Simulation summary

crystal	symmetry	method	volume [Å³ per atom]	measured
NaCd4As3	R-3m	DFT (r2SCAN)	24.6	volume = 24.12 Å³/atom (200 K, diffraction)
Sr2RhPd4Sn3	P-4m2	DFT (r2SCAN)	22.0	-
Rb3WI2F6	C2/m	r2SCAN+U	32.7	-
Tl3CeAc2Se6	C2/m	r2SCAN+rVV10	32.9	-
AlPS4	P-1	r2SCAN+rVV10	22.0	AlPS4 (P222): volume = 23.99 Å³/atom (diffraction)
CeCo9Ga4	I4/mcm	DFT (r2SCAN)	13.3	-
Ca2ScPt4Al3	P-4m2	DFT (r2SCAN)	19.4	-
SrWON2	Pca2_1	DFT (r2SCAN)	13.0	-